First-principles data

C5H7N3O3 (P2_1/c), pressurized to 4 GPa | r2SCAN+D3(BJ) | average volume per atom: 7.7 Å³ per atom [lab value: C5H7N3O3 (P21/c) at ambient pressure: volume = 9.42 Å³/atom (90 K, diffraction)]
ScMn2 (Fd-3m) | GGA-PBEsol | average volume per atom: 13.4 Å³ per atom
Lu2Zn3Si (Fmmm), lattice fixed to that of Sc2Zn3Si | HISS | density of states within about 0.4 eV of the Fermi energy: 0.372 states/eV per atom
PbCdSnS3 (P3m1) | HSE | computed minimum vertical band gap: 0.933 eV | directionally averaged hole effective mass (harmonic mean): 0.457 m₀
Re3Ge (Pm-3n) | MACE-MPA-0 (machine-learned potential) | wavenumber of the lowest-lying optical phonon at the Brillouin zone centre (negative if imaginary): -87.87 cm^-1
Zr2Ti4GeAs2 (Amm2) | HSE | density of states within about 0.2 eV of the Fermi energy: 0.245 states/eV per atom
MnFe6Co (Pmm2) | r²SCAN | magnetization M: 2.66 μ_B/atom
ordered TiS0.5Te1.5 (Pm) | HSE | density of states within about 0.2 eV of the Fermi energy: 0.175 states/eV per atom
magnesium metagermanate ilmenite, ε = -1.5% along [1-100], all other strain components zero | rigid-ion Morse (force field) | strain energy: 2.719 meV atom⁻¹ | longitudinal stress in uniaxial tension (+) or compression (−): -5.968 GPa
CaCu2O3 (Pmmn), under uniaxial strain of -3% in the [100] direction | r²SCAN | computed band gap: 0.00 eV
Ti3Ni4Ge2Si2 (Immm) | AM05 (remark: doubtful: it includes the strain energy of another functional's geometry) | formation energy: -0.79 eV/atom
Li2CdSiSe4 (I-42m) | r²SCAN | average volume per atom: 23.9 Å³ per atom